With r²SCAN+D4, we obtain for orthorhombic Bi2CsF7 (space group Cmmm, no. 65) (-0.75% axial strain in the [001] direction) a theoretical smallest direct gap of 4.194 eV.

Calculations on In2S3 (space group R-3c) (at 4 GPa) with DFT-HSE06 yield a volume of 21 Å³/atom. In the lab, In2S3 (R-3c) at ambient pressure shows a volume of 21.83 Å³/atom (diffraction).

Calculations on tetragonal NiMoTi (space group I4mm, no. 107) with DFT-PBEsol yield a lowest optical phonon at the zone centre (negative if imaginary) of 155.3 cm⁻¹, a resistivity from phonons at 300 K (in the basal plane) of 26.94 μΩ cm, a resistivity from phonons at 300 K (along c) of 30.36 μΩ cm, an electron-phonon coupling constant λ of 0.420 and an electrons' mean free path at 300 K of 5.084 nm.

With PET-OMAD-S (machine-learned potential), we obtain for monoclinic Mg4S2SeTe (space group Cm, no. 8) a bulk modulus of 62 GPa.

Calculations on tetragonal GaAgPtPd (space group I4/mmm, no. 139) with DFT-HSE06 (remark: without LO-TO splitting) yield a highest zone-center phonon of 225 cm-1.

With DFT-HSE06, we obtain for monoclinic ordered CdS0.75Te0.25 (space group Cm, no. 8) (-1.5% axial strain in the [100] direction) a volume of 28 Å³/atom.

Calculations on rhombohedral ordered BaS0.5Te0.5 (space group R3m, no. 160) with DFT-HSE06 yield a theoretical smallest direct gap of 2.749 eV and an energy relative to the R-3m structure of 57.63 meV/atom.

Calculations on Cs4Ba3SrBi4 (space group I-42m) with DFT-PBEsol yield an electron effective mass of 0.20 m_e.

Calculations on ZrFeRhGa (space group F-43m) with DFT-HSE06 yield a theoretical smallest direct gap of 0.865 eV.

Calculations on CuAlBr4 (space group I-4) with DFT-r2SCAN yield a lattice constant a of 5.792 Å, a lattice constant c of 10.56 Å, a density of 3.845 g/cm³ and a mean distance to the nearest neighbour of 2.342 Å.

Calculations on tetragonal Si5C3Ge2 (space group I-4m2, no. 119) ((001) biaxial strain, ε = +1.6%) with GFN1-xTB (tight binding) yield a theoretical smallest direct gap of 0.535 eV.

With DFT-PBEsol, we obtain for cubic AuNiMg2 (space group Fm-3m, no. 225) (in the Mg2NiCu lattice) a density of states within about 0.2 eV of the Fermi level of 0.393 states/eV per atom, a mean Fermi velocity of 8.563 10⁵ m/s and a largest spin moment on one atom of 0.000 μB.